Calculated properties

With HSE06, we obtain for In5AlNP5 (Cm) a calculated max. energy gap near EF of 0.232 eV and a calculated electronic gap between occupied and empty levels of 0.232 eV.
Calculations on InGaAlP3 (Pm) with HSE06 yield a calculated max. energy gap near EF of 2.184 eV and a calculated electronic gap between occupied and empty levels of 2.184 eV.
Calculations on tellurium-site phosphorus in α-tellurium dioxide (on 1 of 8 sublattice sites) with HSE06 yield a calculated max. energy gap near EF of 2.354 eV, a total spin magnetic moment of the cell of 1 μB and a max. atomic spin moment ms of 0.062 μB. As measured, TeO2 (P41212) has an optical gap of 3.69 eV (from a Tauc plot for an indirect gap, at room temperature, by diffuse reflectance, on a powder).
Calculations on a neutral Se-on-S antisite (site 2 of 3) in Pb7S3Se4 (Cm) (42-atom cell) with HISS yield a calculated max. energy gap near EF of 0.919 eV and a calculated electronic gap between occupied and empty levels of 0.919 eV.
Calculations on the neutral nitrogen vacancy (site 1 of 2) in GeNO2 (Pm) (32-atom supercell) with r²SCAN+D3(BJ) yield a calculated max. energy gap near EF of 3.879 eV and a calculated electronic gap between occupied and empty levels of 3.879 eV.
With HSE06, we obtain for antimony-site phosphorus in double perovskite Ba2InSbO6 (on 1 of 4 sublattice sites) a calculated max. energy gap near EF of 2.020 eV and a calculated electronic gap between occupied and empty levels of 2.020 eV.
Calculations on 1T-PtS2 (P-3m1) with r²SCAN+rVV10 yield a calculated max. energy gap near EF of 0.773 eV and a calculated electronic gap between occupied and empty levels of 0.773 eV. Measurements on PtS2 (P-3m1) find a band gap of 0.95 eV (layer-type structure).
With HSE06, we obtain for platinum-site nickel in TiCoPtAl (R3m) (on 1 of 8 sublattice sites) a calculated max. energy gap near EF of 0.382 eV, a calculated electronic gap between occupied and empty levels of 0.382 eV, a total spin magnetic moment of the cell of 0.000 μB and a max. atomic spin moment ms of 1.872 μB.
With HSE06, we obtain for Cd3Zn3S4Se2 (P-4m2) a calculated max. energy gap near EF of 2.221 eV and a calculated electronic gap between occupied and empty levels of 2.221 eV.
With PBEsol, we obtain for copper-site magnesium in Ba2CuO2F (R-3m) (on 1 of 7 sublattice sites) a calculated max. energy gap near EF of 1.405 eV and a calculated electronic gap between occupied and empty levels of 0.233 eV.
With LDA, we obtain for beta1-K2ThF6 a calculated max. energy gap near EF of 6.411 eV and a calculated electronic gap between occupied and empty levels of 6.411 eV.
Calculations on neutral scandium on the barium site in BaSc2HfO6 (Pmc21) (40-atom supercell) with r²SCAN yield a calculated max. energy gap near EF of 4.179 eV and a calculated electronic gap between occupied and empty levels of 0.000 eV.